First-principles data

pyrochlore Lu2V2O7 (space group Fd-3m), at 6 GPa by r²SCAN => unit cell dimension a 9.833 Å, ρ<sub>calc</sub> 7.877 g/cm3, average nearest-neighbor distance 1.976 Å, min. O–1NN distance 1.918 Å, distance from oxygen to the furthest atom in its first coordination sphere 2.129 Å, dilatation ΔV/V -2.572 %; vs experiment: Lu2V2O7 (Fd-3m) at ambient pressure: a = 9.94 Å (powder XRD)
Ni<sub>2</sub>Cu intermetallic (space group P-3m1, #164), +1.5% (0001) biaxial strain by PET-OMat-S (machine-learned potential) => mean atomic volume 11.3 Å^3/atom